First-principles data

Within DFT-HSE06, hexagonal I3KMn [P6_3/mmc, #194] is found to have a magnetic moment of 0.00 μB/atom.

Within PET-MAD-S 1.6 (machine-learned potential), tetragonal HfO4W [P4/mmm, #123] (under biaxial strain of +3% in the (110) plane, other dimensions fixed) is found to have an energy relative to the unstrained cell of 37.95 meV/atom and a mean in-plane stress, positive in tension of 18.61 GPa.

clinoenstatite (magnesium metasilicate) [P2_1/c, #14] was studied in r2SCAN+rVV10, where its volume equals 10.3 Å³/atom. Experimentally, MgSiO3 (P21/c) has a volume of 10.39 Å³/atom (diffraction).

rhombohedral BiLiO2 [R-3m, #166] was studied in PBE+D3(BJ) (remark: doubtful: the cell is unstable against strain in DFT), where its elastic constant C44 equals 26.68 GPa.

beta-gallium(II) selenide (at 1 GPa) was studied in HSE06@PBE, where its calculated band gap equals 1.55 eV. Experiment gives GaSe (P63/mmc) at ambient pressure a band gap of 2.01 eV (295 K, photoluminescence peak).

Within DFT-PBE, cubic NiSeSn [P2_13, #198] (-1% equibiaxial strain in (111)) is found to have a density of states within about 0.4 eV of the Fermi level of 0.360 states/eV per atom, an energy relative to the unstrained cell of 1.900 meV/atom and a mean in-plane stress, positive in tension of -1.559 GPa.

Within GFN1-xTB (tight binding), orthorhombic ordered MoS0.5Se1.5 [Imm2, #44] (+1% equibiaxial strain in (010)) (remark: doubtful: it relaxed to a cell whose proportions differ from the given one's by over 8%) is found to have a volume of 20.0 Å³/atom.

orthorhombic Ba2O9SrTi3 [Amm2, #38] was studied in mBJ (remark: doubtful), where its hole mass (harmonic mean over directions) equals 1.423 m_e.

tetragonal AlAs2Ga2P [I-4m2, #119] (-1.2% equibiaxial strain in (100)) was studied in HSE06@PBE, where its calculated smallest direct gap equals 2.054 eV.

NaCl-type barium monoselenide (uniaxial ε_[111] = +3.6%, ε_⊥ = 0) was studied in DFT-PBEsol (remark: without LO-TO splitting), where its highest zone-center phonon equals 99 cm-1. Measurements on unstrained BaSe (Fm-3m) find a highest zone-centre phonon of 100 cm⁻¹ (infrared reflection TO mode).

Within DFT-PBE, Co4SiGe3 [R3] (+2% biaxial strain in the (0001) plane) is found to have a lattice constant a of 6.633 Å, a lattice constant c of 7.794 Å, a density of 8.081 g/cm³, a mean distance to the nearest neighbour of 2.348 Å, a shortest distance from Ge to its first shell of neighbours of 2.399 Å and a longest distance from Ge to its first shell of neighbours of 2.933 Å.

monoclinic ordered Ta0.25Nb0.75P [C2/m, #12] was studied in DFT-PBEsol, where its volume equals 15.9 Å³/atom.

Within DFT-PBEsol, Sr2MgTeO6 [C2/m] is found to have an electron effective mass of 0.44 m_e.

orthorhombic tridymite (silicon dioxide) [C222_1, #20] (under biaxial strain of +2% in the (001) plane, other dimensions fixed) was studied in MACE-MPA-0 (machine-learned potential), where its energy relative to the unstrained cell equals 2.735 meV/atom and its mean in-plane stress, positive in tension equals 1.360 GPa.

Within PBEsol+SOC, ZrO2 [P42/nmc] (remark: without LO-TO splitting) is found to have a highest zone-center phonon of 640 cm-1. Experimentally, it has a highest zone-centre phonon of 648 cm⁻¹ (tetragonal, powder, Raman spectroscopy).

Within MACE-MPA-0 (machine-learned potential), tetragonal S2SnZn [P4mm, #99] (remark: doubtful: it includes the strain energy of another functional's geometry) is found to have a formation energy of -0.30 eV/atom.

Within DFT-PBE, hexagonal Mn3Sn [P6_3/mmc, #194] ((0001)-layered antiferromagnetic order) is found to have a density of states within about 0.2 eV of the Fermi level of 0.682 states/eV per atom, a largest spin moment on one atom of 2.029 μB and an energy relative to the ferromagnetic start of -36.99 meV per Mn atom. In the lab, Mn3Sn (P63/mmc) shows an ordered moment of 3 μB (for Mn, by neutron diffraction).

Within DFT-HSE06, orthorhombic Fe4O5 [Cmcm, #63] is found to have a magnetic moment of 1.56 μB/atom.

trigonal PtS4Sn [P-3m1, #164] (-1% equibiaxial strain in (0001)) was studied in r2SCAN+rVV10, where its hole mass (harmonic mean over directions) equals 0.972 m_e, its energy relative to the unstrained cell equals 2.580 meV/atom and its mean in-plane stress, positive in tension equals -1.988 GPa.

Within PET-OMat-S (machine-learned potential), Sn4SSe2Te [Cm] is found to have a volume of 28.6 Å³/atom.

monoclinic ferric oxychloride [P2/c, #13] (uniaxial ε_[100] = -1.5%, ε_⊥ = 0) was studied in HSE03, where its magnetic moment equals 0.00 μB/atom.

orthorhombic ordered Hf0.25Zr0.75O2 [C222, #21] (+1.5% equibiaxial strain in (001)) was studied in DFT-r2SCAN, where its electron effective mass equals 0.69 m_e.

Within DFT-PBEsol, monoclinic Co2NiPd [P2_1/m, #11] (+1% equibiaxial strain in (100)) is found to have a volume of 11.7 Å³/atom.

tetragonal ordered Sn0.125Si0.875 [I-42m, #121] was studied in DFT-PBEsol, where its shear modulus (Hill average) equals 54.24 GPa, its Young's modulus (Hill average) equals 134.1 GPa, its elastic constant C11 equals 139.3 GPa, its elastic constant C12 equals 57.11 GPa and its elastic constant C13 equals 57.55 GPa.